DFT-PBEsol run on Rb4GaVF12 [P-3m1], +1.5% uniaxial strain along [0001] finished: cell volume per atom = 17.3 Å3/atom
DFT-PBEsol run on SnGeN2 [Ima2], -2.25% biaxial strain in the (001) plane finished: cell volume per atom = 13.3 Å3/atom
DFT-PBE run on BaMnZn2 [P4/mmm], spins alternating (001) planes finished: cell volume per atom = 22.0 Å3/atom
PET-OMat-S (machine-learned potential) run on Zr4Ge3Sn [P3m1], +1.2% biaxial strain in the (0001) plane finished: cell volume per atom = 22.6 Å3/atom
DFT-PBEsol run on 2H-SiC [P63mc], at 10 GPa finished: cell volume per atom = 9.9 Å3/atom [measured: SiC (P63mc) at ambient pressure: volume = 10.34 Å³/atom (diffraction)]
DFT-PBE run on Cr2MoO9 [Cmmm] finished: cell volume per atom = 13.7 Å3/atom
PET-OMat-S (machine-learned potential) run on HAlO2 [Pa-3] finished: cell volume per atom = 6.9 Å3/atom [measured: HAlO2 (Pnma): volume = 7.38 Å³/atom (diffraction)]
DFT-PBE run on SnO2 [P63/mmc] finished: cell volume per atom = 30.6 Å3/atom [measured: SnO2 (P42/mnm): volume = 11.97 Å³/atom (diffraction)]
GFN1-xTB (tight binding) run on AlGaPAs [Pmc21], at 1.5 GPa finished: cell volume per atom = 21.7 Å3/atom
optB88-vdW run on SiGe [P-6m2] finished: cell volume per atom = 22.1 Å3/atom
PET-OMat-S (machine-learned potential) run on NiPtF6 [R-3], -1.5% biaxial strain in the (0001) plane finished: cell volume per atom = 12.5 Å3/atom [measured: unstrained NiPtF6 (R-3): volume = 12.00 Å³/atom (diffraction)]
DFT-PBEsol run on GaAlCO [P3m1], +3.6% uniaxial strain along [0001] finished: cell volume per atom = 12.0 Å3/atom
EAM (force field) run on TiTaAl6 [Cmmm] finished: cell volume per atom = 16.8 Å3/atom
vdW-DF-cx run on InVP2Br2 [P-6m2] finished: cell volume per atom = 23.1 Å3/atom
PBE+U run on LiBiCrO4 [P4322] finished: cell volume per atom = 13.1 Å3/atom
MACE-MPA-0+D3(BJ) (machine-learned potential) run on LaAsIn2O6 [P-3m1] finished: cell volume per atom = 14.7 Å3/atom
revPBE run on In2AsSb [P-4m2] finished: cell volume per atom = 33.5 Å3/atom
PBE+D3(BJ) run on W2Nb2Se7Te [P3m1] finished: cell volume per atom = 20.9 Å3/atom
DFT-PBEsol run on In5N2P2As [I-4m2] finished: cell volume per atom = 21.5 Å3/atom
DFT-r2SCAN run on L12 Pt3Fe (remark: not the ground state) finished: cell volume per atom = 14.7 Å3/atom [measured: volume = 14.42 Å³/atom (diffraction)]
DFT-r2SCAN run on rock-salt ZrN finished: cell volume per atom = 12.0 Å3/atom [measured: volume = 11.99 Å³/atom (diffraction)]
LAK run on Mg10TlGa [C2], -4.5% biaxial strain in the (001) plane finished: cell volume per atom = 21.3 Å3/atom
DFT-PBEsol run on NbWO4 [Cmmm], +0.8% uniaxial strain along [010] finished: cell volume per atom = 11.4 Å3/atom
PET-MAD-S 1.6 (machine-learned potential) run on Sc3GaN4 [Cmmm] finished: cell volume per atom = 10.9 Å3/atom